cadmium sulfide CdS in P6₃mc, No. 186, +0.75% uniaxial strain along [0001] | Stillinger-Weber (force field) | volume per atom: 24.9 Å³/atom [measured: unstrained CdS (F-43m): volume 24.81 Å³/atom (diffraction)]
EuGa3Al in I4mm, +2.4% uniaxial strain along [001] | SevenNet-0 (machine-learned potential) | volume per atom: 21.1 Å³/atom
ordered Hf₀.₂₅Zr₀.₇₅Se₂ in C2/c, No. 15 | PBEsol | volume per atom: 23.1 Å³/atom
gallium aluminum arsenide GaAl₂As₃ in Cm, No. 8, Cm order with 44% unlike pairs | PBEsol | volume per atom: 23.0 Å³/atom
ordered ZnS₀.₆Se₀.₂Te₀.₂ in Imm2, No. 44 | r2SCAN | volume per atom: 21.8 Å³/atom
Na2PtC2 in P-3m1 | PBE | volume per atom: 18.8 Å³/atom
Nb3AlC2 in P63/mmc | PET-OMat-S (machine-learned potential) | volume per atom: 13.7 Å³/atom
kyanite (Al2SiO5) in P-1 | rigid-ion Morse (force field) | volume per atom: 9.1 Å³/atom [measured: volume 9.19 Å³/atom (diffraction)]